First-principles data

r2SCAN0 predicts that GeSnO$_{4}$ (Cmmm) has a calculated E$_{g}$ (direct) of 3.637 eV.
GW (G0W0 from LDA) gives Sr$_{2}$Br$_{3}$I (P$\bar{6}$m2) (+2.25% (10$\bar{1}$0) biaxial strain) a calculated E$_{g}$ (direct) of 5.071 eV.
HSE06@PBE predicts that Li6ZnO4 (P42/nmc) (+0.5% biaxial strain in the (001) plane) has a calculated E$_{g}$ (direct) of 5.261 eV.
AM05 gives Ca4PdO6 (R-3c) (-3.6% biaxial strain in the (0001) plane) a calculated E$_{g}$ (direct) of 1.776 eV.
HSE06@PBE predicts that a sheet of SbAsN2 (+0.75% biaxial strain in its plane) has a calculated E$_{g}$ (direct) of 2.695 eV.
r²SCAN predicts that ThO2 (Fm-3m) has a calculated E$_{g}$ (direct) of 4.995 eV. Measurements on it find a band gap of 5.5 eV (approximate).
GGA-PBEsol gives Ga$_{2}$ScN$_{3}$ (P3m1) a calculated E$_{g}$ (direct) of 2.085 eV.
r²SCAN gives SiGe (Cm) a calculated E$_{g}$ (direct) of 0.966 eV.
HSEsol predicts that In3PAs2 (P63mc) has a calculated E$_{g}$ (direct) of 0.648 eV. Experiment gives In3PAs2 (alloy, F-43m) a band gap of 0.7 eV (0 K, transmission edge and photoluminescence).
GGA-PBE gives Pb3ZrTi2O9 (P4mm) (+1% uniaxial strain along [110]) a calculated E$_{g}$ (direct) of 2.729 eV.
PBEsol0 predicts that wurtzite CdS (P63mc) has a calculated E$_{g}$ (direct) of 2.434 eV. Measurements on CdS (P63mc) find a band gap of 2.42 eV (hexagonal).
HSE gives Mo2S3Se (P3m1) a calculated E$_{g}$ (direct) of 1.852 eV.